| formula | symmetry | system | method | result | measured |
|---|---|---|---|---|---|
| MgLa<sub>3</sub>Al<sub>2</sub> | P-3m1 | (11-20)-oriented surface, 8.0-Å-thick slab | r2SCAN+D4 | γ<sub>surf</sub> 1.00 J m-2 | - |
| Sc<sub>2</sub>Pd<sub>2</sub>Sn | R-3m | neutral Sn-site vacancy, relative to the pure elements, supercell of 35 atoms | r2SCAN+D3(BJ)-ATM | defect formation enthalpy ΔH<sub>f</sub> 3.52 eV | - |
| Zn15CdS10Te6 | P3m1 | far pair | MACE-MPA-0 (machine-learned potential) | energy of the pair relative to the two isolated defects -0.029 eV | - |
| NaCl-type neptunium arsenide | - | - | r²SCAN | mean atomic volume 25.4 Å³ per atom | volume = 24.67 Å³/atom (diffraction) |
| Ra<sub>2</sub>Sn | Fm-3m | (3 1 1)-oriented surface, 10.2-Å-thick slab | r2SCAN+SOC | D(E) averaged from about 0.2 eV below to about 0.2 eV above E<sub>F</sub> 0.923 states/eV per atom | - |
| Zr4CN3 | P-1 | neutral Zr vacancy (site 5 of 5), 32-atom cell | HSE | D(E) averaged from about 0.4 eV below to about 0.4 eV above E<sub>F</sub> 0.203 states/eV per atom | - |
| BaPtGe | P2<sub>1</sub>3 | K dopant on a Ba site, 25% K-doped | r²SCAN | cell length a 6.780 Å; mean dopant–neighbour distance over the 20 closest atoms 3.801 Å; per-atom volume change ΔV/V<sub>0</sub> -0.466 % | - |
| half-Heusler TaCoSn | F-43m | (110) surface, 8.3 Å film | r²SCAN | mean nearest-neighbour (NN) spacing 2.458 Å; film thickness t from the outermost nuclear positions 6.764 Å; separation of the closest pair of atoms 2.366 Å | - |